First-principles data

compound  symmetry  case  functional  result  measured
alpha-germanium monosulfide  -  ultrathin sheet, 2-layer stack  rev-vdW-DF2  ionization energy 5.11 eV  GeS (orthorhombic (GeS-type, Pnma)): ionisation energy 5.7 eV (photoemission)
ScHO2  Cmc21  -  PET-MAD-S 1.6+D3(BJ) (machine-learned potential)  volume 10.4 Å³ per atom  -
AgC₂KMo₂(112̄0)  P6̄m2  7.8 Å thick film  DFT-PBEsol  density of states within about 0.2 eV of the Fermi level 0.493 states/eV per atom  -
GeIn₂Te₄  R3̄m  ultrathin sheet, number of layers: 1  rev-vdW-DF2  formation energy -0.15 eV per atom  -
HfWN2  P-6m2  -  DFT-PBE  elastic constant C13 146.5 GPa; elastic constant C33 589.7 GPa; elastic constant C44 179.0 GPa; Poisson's ratio (Hill average) 0.232; longitudinal speed of sound in a polycrystal 6.146 km/s; transverse speed of sound in a polycrystal 3.632 km/s  -
Ge₂N₄Si  Pm  -  HSEsol  calculated widest gap near the Fermi level 4.413 eV; calculated gap between filled and empty levels 4.413 eV  -
In₂N₃Sc(100)  Cmc2₁  16.0 Å thick film  HSEsol  ionization energy 6.20 eV  -
stumpflite (PtSb)  -  (112̄0) surface plane, 6.3 Å thick film  DFT-PBE  density of states within about 0.2 eV of the Fermi level 0.588 states/eV per atom  -